AlPt$_{2}$Y (P6$_{3}$/mmc, hexagonal) was studied in r2SCAN, where its formation energy from the elements equals -1.27 eV per atom. Within TM, Fe$_{4}$MoTa (P-3m1, trigonal) (remark: doubtful: it includes the strain energy of another functional's geometry) is found to have a formation energy from the elements of -0.08 eV per atom. Fe$_{6}$MnGe$_{6}$ (Immm, orthorhombic) was studied in MACE-MPA-0 (machine-learned potential), where its lowest ω$_{opt}$(Γ) (< 0 if imaginary) equals 18.59 cm-1. Within r2SCAN, CuPd$_{7}$ (I4/mmm, tetragonal) is found to have a bulk modulus B$_{0}$ of 183 GPa. Sn$_{2}$VS$_{6}$ (C2/m, monoclinic) was studied in rVV10, where its density of electronic states g(E) within roughly 0.2 eV on either side of the Fermi level equals 0.433 states/eV per atom, its degree of spin polarisation around E$_{F}$ equals 82.71 %, its Voigt–Reuss–Hill shear modulus equals 20.06 GPa, its modulus of elasticity (Hill average) equals 51.22 GPa, its maximum local spin moment equals 1.025 μ_B and its ν$_{VRH}$ equals 0.277. Within HSE06+BSE, AgSeO2F (P21/m) (on the lattice of NaSeO2F) is found to have a ground-state direct-exciton binding energy of 0.960 eV, an energy of the first bright exciton of 3.141 eV and an index of refraction at 589 nm (excitons included) of 1.946. tetragonal ZrO$_{2}$ (+2.25% [001]/[110] shear strain) was studied in r2SCAN (remark: doubtful), where its hole effective mass m$_{h}$* harmonically averaged over directions equals 1.520 m0. Al$_{5}$Ni (P-3m1, trigonal) was studied in HSE06 (remark: doubtful: it includes the strain energy of another functional's geometry), where its formation energy from the elements equals -0.17 eV per atom. CsCl-type RuTi (+2.25% [110]/[001] shear strain) was studied in PET-OMAD-S (machine-learned potential), where its strain energy equals 1.888 meV/atom and its shear stress τ equals 1.890 GPa. C$_{14}$H$_{12}$Ag$_{2}$F$_{6}$N$_{4}$O$_{4}$ (P-1, triclinic) was studied in rVV10, where its average volume per atom equals 10.4 A^3/atom. Experimentally, C14H12Ag2F6N4O4 (P-1) has a volume of 10.90 Å³/atom (293 K, diffraction). La3FeO6 (Cmc21) was studied in PBEsol+DMFT, where its computed energy band gap equals 3.73 eV. Within SCAN, PtCr$_{2}$WC (P4/mmm, tetragonal) (remark: doubtful: it includes the strain energy of another functional's geometry) is found to have a formation energy from the elements of -0.16 eV per atom.